First-principles data

Q: What does vdW-DF-cx give for KHgN3O6 (R3)?
A: The V/N is 14 Å^3/atom.

Task: estimate the HSE06+D3 result for C8H8OSe2 (P-1).
Answer: computed band gap Eg 2.6 eV

Task: estimate the r²SCAN result for Ta2TiSi3C6 (P3m1).
Answer: unit-cell parameter a 3.209 Å, lattice parameter c 16.23 Å, crystal density 6.494 g/cm^3, mean nearest-neighbour (NN) spacing 1.956 Å, shortest Ti–neighbor distance in the first coordination shell 1.987 Å and longest center-to-vertex distance in the Ti coordination polyhedron 2.122 Å

Q: What does HSE06+D3(BJ) give for C13H16Ru (P-1) (at a pressure of 4 GPa) (remark: without LO-TO splitting)?
A: The highest-frequency Γ mode without LO–TO splitting is 3278 cm⁻¹.

Task: estimate the WC result for LaCoAs2 (P4/nmm).
Answer: N(E) within ~0.2 eV of EF 0.591 states/eV per atom, spin polarisation near the Fermi level 26.65 % and highest spin magnetic moment among all atomic sites 0.318 μ_B

Q: What does HSE give for MgHgZn2Te4 (Aem2)?
A: The crystal density is 5.682 g/cm^3, the mean nearest-neighbour (NN) spacing is 2.700 Å, the unit-cell parameter a is 8.966 Å, the lattice parameter b is 8.958 Å and the lattice parameter c is 12.61 Å.

Q: What does rVV10 give for AlGaS2 (Cm)?
A: The V/N is 22 Å^3/atom.

Task: estimate the GGA-PBEsol result for Hg5ZnS4Te2 (P3m1).
Answer: V/N 27 Å^3/atom

Task: estimate the r²SCAN result for bcc elemental antimony (at a pressure of 1 GPa).
Answer: V/N 26 Å^3/atom
In experiments on Sb (R-3m) at ambient pressure, the volume is 30.21 Å³/atom (299 K, diffraction).

Task: estimate the r²SCAN result for Y2Ag2Ga3 (C2/m).
Answer: V/N 20 Å^3/atom

Q: What does PBEsol0 give for antiferrodistortive strontium titanium trioxide (biaxially strained by -3% in the (001) plane)?
A: The computed lowest direct bandgap is 4.341 eV.
Experimentally, unstrained SrTiO3 (perovskite, I4/mcm) has a band gap of 3.26 eV (single crystal, 3 K, optical absorption).

Q: What does GGA-PBEsol give for FeCu2 (Fmmm) (biaxially strained by -0.75% in the (001) plane) (remark: not the ground state)?
A: The net magnetization is 0.0 μB/atom.